PBEsol+SOC predicts that L10 FePt (P4/mmm) (at 2 GPa) has an electronic density of states near the Fermi level (within about 0.2 eV) of 0.659 states/eV per atom, a maximum local spin moment of 2.796 μB and a largest absolute orbital contribution to an atom's magnetic moment of 0.061 μB. As measured, FePt (P4/mmm) has an ordered moment of 2.8 μB (for Fe, by neutron diffraction, on a bulk sample).